Computed values

ZnSiN2 (space group P-6m2) by PBE+D3(BJ) => cell parameter a 3.140 angstrom, length of lattice vector c 5.402 angstrom, density 4.374 g cm⁻³, average nearest-neighbour interatomic distance 1.813 angstrom
Pr2Mn3CoGe4 (space group P-4m2) by GGA-PBE => cell parameter a 4.033 angstrom, length of lattice vector c 10.88 angstrom
MgZn3O4 (space group Pm) by r²SCAN => cell parameter a 5.572 angstrom, lattice constant b 3.229 angstrom, length of lattice vector c 10.70 angstrom, density 4.987 g cm⁻³, average nearest-neighbour interatomic distance 1.968 angstrom, β angle of the conventional unit cell 100.2 degrees
TbTe<sub>2</sub> (space group P4/nmm, #129), +1.5% biaxial strain in the (001) plane by GGA-PBEsol => cell parameter a 4.425 angstrom, length of lattice vector c 8.812 angstrom, density 7.971 g cm⁻³, average nearest-neighbour interatomic distance 3.141 angstrom, d<sub>min</sub>(Te–first shell) 3.129 angstrom, first-shell Te bond distance (max.) 3.282 angstrom
Cd<sub>4</sub>Hg<sub>2</sub>STe<sub>5</sub> (space group P3m1, #156), -2% uniaxial strain along [0001] by GGA-PBE => cell parameter a 4.645 angstrom, length of lattice vector c 22.14 angstrom, density 6.106 g cm⁻³, average nearest-neighbour interatomic distance 2.783 angstrom, d<sub>min</sub>(Cd–first shell) 2.552 angstrom, first-shell Cd bond distance (max.) 2.847 angstrom
natrite (Na<sub>2</sub>CO<sub>3</sub>), +1% biaxial strain in the (010) plane by GGA-PBE => cell parameter a 9.048 angstrom, lattice constant b 5.312 angstrom, length of lattice vector c 6.205 angstrom, density 2.415 g cm⁻³, average nearest-neighbour interatomic distance 1.696 angstrom, d<sub>min</sub>(C–first shell) 1.302 angstrom [experiment: Na2CO3 (C2/m): a = 8.92, b = 5.245, c = 6.05 Å (single crystal, 295 K, single-crystal X-ray diffraction, on the paper's own axes); unstrained Na2CO3 (C2/m): density = 2.54 g/cm³ (298 K)]
In3GaAl2Sb6 (space group P-4m2), +2% biaxial strain in the (001) plane by GGA-PBEsol => cell parameter a 4.578 angstrom, length of lattice vector c 18.47 angstrom, density 5.141 g cm⁻³, average nearest-neighbour interatomic distance 2.730 angstrom, d<sub>min</sub>(Sb–first shell) 2.699 angstrom, first-shell Sb bond distance (max.) 2.820 angstrom
ordered Al<sub>0.75</sub>In<sub>0.25</sub>N (space group Cm, #8), -0.75% uniaxial strain along [010] by r²SCAN => cell parameter a 11.79 angstrom, lattice constant b 3.178 angstrom, length of lattice vector c 5.587 angstrom, density 4.518 g cm⁻³, average nearest-neighbour interatomic distance 1.914 angstrom, d<sub>min</sub>(In–first shell) 2.080 angstrom
ordered Hf<sub>0.5</sub>Zr<sub>0.5</sub>O<sub>2</sub>, freestanding sheet, +2% uniaxial strain in its plane, at right angles to a shortest lattice vector by GGA-PBEsol => cell parameter a 3.214 angstrom, lattice constant b 5.705 angstrom, average nearest-neighbour interatomic distance 2.097 angstrom, distance between the outermost atomic planes 1.898 angstrom, d<sub>min</sub>(O–first shell) 2.090 angstrom, first-shell O bond distance (max.) 2.134 angstrom
WMoCuAl5 (space group P4/mmm) by GGA-PBE => cell parameter a 3.789 angstrom, length of lattice vector c 8.253 angstrom, density 6.704 g cm⁻³, average nearest-neighbour interatomic distance 2.679 angstrom
ilmenite-type ZnTiO3 (space group R-3) by GGA-PBE => cell parameter a 5.123 angstrom, length of lattice vector c 14.05 angstrom, density 5.030 g cm⁻³, average nearest-neighbour interatomic distance 1.917 angstrom, d<sub>min</sub>(Zn–first shell) 2.045 angstrom, first-shell Zn bond distance (max.) 2.257 angstrom [experiment: a = 5.08, c = 13.933 Å (ilmenite), density = 5.16 g/cm³]
Sr<sub>4</sub>V<sub>2</sub>BiO<sub>9</sub> (space group Cm, #8) by PBE+U => cell parameter a 5.467 angstrom, lattice constant b 30.46 angstrom, length of lattice vector c 3.864 angstrom, β angle of the conventional unit cell 134.1 degrees
MgCdSe2 (space group R3m), at 4.5 GPa by GGA-PBEsol => cell parameter a 4.155 angstrom, length of lattice vector c 20.18 angstrom, density 4.864 g cm⁻³, average nearest-neighbour interatomic distance 2.521 angstrom, mean bond length between the Cd site and its 4 nearest neighbours 2.568 angstrom
ScAlN2 (space group Pna21), -2.25% biaxial strain in the (100) plane by GGA-PBEsol => cell parameter a 5.963 angstrom, lattice constant b 6.695 angstrom, density 3.553 g cm⁻³, average nearest-neighbour interatomic distance 1.921 angstrom, d<sub>min</sub>(N–first shell) 1.861 angstrom, first-shell N bond distance (max.) 2.169 angstrom
LuLa<sub>4</sub>Sc<sub>3</sub>Si<sub>4</sub> (space group C2/m, #12), +0.5% uniaxial strain along [001] by GGA-PBEsol => cell parameter a 6.093 angstrom, lattice constant b 15.93 angstrom, length of lattice vector c 6.129 angstrom, density 5.460 g cm⁻³, average nearest-neighbour interatomic distance 2.969 angstrom, d<sub>min</sub>(Sc–first shell) 2.864 angstrom
SnWO<sub>5</sub> (space group Pm, #6) by GGA-PBE => cell parameter a 3.826 angstrom, lattice constant b 3.802 angstrom, length of lattice vector c 6.835 angstrom, density 6.452 g cm⁻³, average nearest-neighbour interatomic distance 1.910 angstrom, β angle of the conventional unit cell 98.07 degrees
NbWO<sub>4</sub> (space group Cmmm, #65), -0.8% biaxial strain in the (001) plane by GGA-PBE => cell parameter a 6.978 angstrom, lattice constant b 7.044 angstrom, length of lattice vector c 2.818 angstrom, density 8.170 g cm⁻³, average nearest-neighbour interatomic distance 1.998 angstrom, d<sub>min</sub>(W–first shell) 1.963 angstrom
Zn<sub>2</sub>VO<sub>4</sub> (space group Imma, #74) by PBE+U => cell parameter a 6.017 angstrom, lattice constant b 6.032 angstrom, length of lattice vector c 8.564 angstrom
HAsTe<sub>3</sub> (space group R-3, #148), at 1 GPa by PBE+D3(BJ) => cell parameter a 7.134 angstrom, length of lattice vector c 15.13 angstrom, density 6.852 g cm⁻³, average nearest-neighbour interatomic distance 2.367 angstrom, d<sub>min</sub>(As–first shell) 2.864 angstrom, first-shell As bond distance (max.) 2.922 angstrom
Sb<sub>2</sub>STe<sub>2</sub>, freestanding sheet by GGA-PBEsol => cell parameter a 4.114 angstrom, average nearest-neighbour interatomic distance 2.886 angstrom, distance between the outermost atomic planes 7.099 angstrom, d<sub>min</sub>(Sb–first shell) 2.689 angstrom, first-shell Sb bond distance (max.) 3.127 angstrom
orthorhombic PVO<sub>4</sub> (space group Cmcm, #63) by r²SCAN => cell parameter a 5.225 angstrom, lattice constant b 7.790 angstrom, length of lattice vector c 6.341 angstrom, density 3.755 g cm⁻³, average nearest-neighbour interatomic distance 1.599 angstrom, d<sub>min</sub>(O–first shell) 1.517 angstrom [experiment: a = 5.232, b = 7.774, c = 6.285 Å (X-ray diffraction, on the paper's own axes)]
TlAlAs<sub>2</sub> (space group P4/mmm, #123), at 1.5 GPa by GGA-PBEsol => cell parameter a 3.489 angstrom, length of lattice vector c 6.807 angstrom, density 7.639 g cm⁻³, average nearest-neighbour interatomic distance 2.771 angstrom, d<sub>min</sub>(Al–first shell) 2.771 angstrom, first-shell Al bond distance (max.) 2.771 angstrom
EuAg<sub>4</sub>Cd<sub>8</sub> (space group I4/mmm, #139) by PBE+U => cell parameter a 10.06 angstrom, length of lattice vector c 5.700 angstrom
ordered CaHf<sub>0.5</sub>Zr<sub>0.5</sub>S<sub>3</sub> (space group R3, #146), at 2 GPa by GGA-PBE => cell parameter a 6.736 angstrom, length of lattice vector c 17.75 angstrom, density 3.872 g cm⁻³, average nearest-neighbour interatomic distance 2.585 angstrom, d<sub>min</sub>(Ca–first shell) 2.701 angstrom, first-shell Ca bond distance (max.) 2.881 angstrom